FeMn₃Ti₄ [I4/mmm, No. 139], I4/mmm order with 50% unlike pairs | MACE-MPA-0 (machine-learned potential) | V/N: 13.1 Å3/atom
C₁₈H₁₄N₂S₄ [P2₁/c, No. 14], +0.5% biaxial strain in the (100) plane | r2SCAN+D3(BJ) | V/N: 11.0 Å3/atom; vs experiment: unstrained C18H14N2S4 (P21/c): volume = 11.28 Å³/atom (295 K, diffraction)
Al₂Ir [Fm3̄m, No. 225], -1% uniaxial strain along [111] | r2SCAN-L | V/N: 16.7 Å3/atom
SnCl₂F [I4/mmm, No. 139] | MS-PBEl | V/N: 30.5 Å3/atom
ordered GaAs₀.₂Sb₀.₈ [I4̄, No. 82], -0.75% biaxial strain in the (110) plane | HSE | V/N: 27.3 Å3/atom
ordered CdHf₀.₅Zr₀.₅N₂ [Cmmm, No. 65] | PET-OMAD-S (machine-learned potential) | V/N: 12.2 Å3/atom
LuOF [R3̄m, No. 166] | SevenNet-0 (machine-learned potential) | V/N: 12.4 Å3/atom
Mn2CoSn [F-43m], at 20 GPa | LDA | V/N: 11.5 Å3/atom
ZnAuNi₃ [C2/c, No. 15] | PET-OMat-S (machine-learned potential) | V/N: 12.7 Å3/atom
SnAlFe [I4mm, No. 107] | LDA | V/N: 14.7 Å3/atom
HfCu₂SSe₂ [C2/m, No. 12], +2.4% uniaxial strain along [010] | GGA-PBEsol | V/N: 19.6 Å3/atom
Y6SiGe5 [C2] | r²SCAN | V/N: 22.5 Å3/atom
C6H8Tl2O4 [P-1] | rVV10 | V/N: 10.9 Å3/atom
RuNaRbF₆ [P312, No. 149] | vdW-DF2 | V/N: 18.9 Å3/atom
TaRh [R-3m] | GGA-PBEsol | V/N: 15.6 Å3/atom
Nb₂VSi₂C₅ [P3m1, No. 156] | GGA-PBEsol | V/N: 11.9 Å3/atom